Calculated properties

Compound	Symmetry	Theory	Remark	Volume [Å³ per atom]	expt.
trigonal AlGa3As4	P3m1	PET-OMat-S (machine-learned potential)	-	24	-
InAlSn4P2	P-6m2	DFT-PBE	-	25	-
tetragonal SnSi5C2	P-42m	PET-OMat-S (machine-learned potential)	-	16	-
Mn3ZnN	Pm-3m	MACE-MPA-0 (machine-learned potential)	-	11	-
rutile GeO2	-	SevenNet-l3i5 (machine-learned potential)	-	10	volume 9.26 Å³/atom (diffraction)
monoclinic BiSb5Se3Te6	Cm	r²SCAN+rVV10	-	31	-
C40 VSi2	P6_422	DFT-PBEsol	-	13	volume 12.82 Å³/atom (diffraction)
ZnNi2O4	Fd-3m	DFT-PBEsol	-	10	-
chalcopyrite TlCuSe2	-	CHGNet 0.3.0 (machine-learned potential)	-	26	volume 24.81 Å³/atom (diffraction)
B2AsSb	R3m	WC	-	16	-
rhombohedral Al3InO6	R3	SevenNet-l3i5 (machine-learned potential)	-	10	-
orthorhombic VWO4	Cmmm	MACE-MPA-0 (machine-learned potential)	doubtful: it relaxed to a cell whose proportions differ from the given one's by over 8%	12	-
orthorhombic TiHfGe2Si2	F222	PET-OMat-S (machine-learned potential)	-	16	-
Rb2SnI6	Fm-3m	PET-MAD-S 1.6 (machine-learned potential)	-	43	volume 43.36 Å³/atom (diffraction)
cubic Li2S	-	DFT-PBE	-	16	volume 15.62 Å³/atom (diffraction)
monoclinic Ge2SSe	P2_1/m	rVV10	-	24	-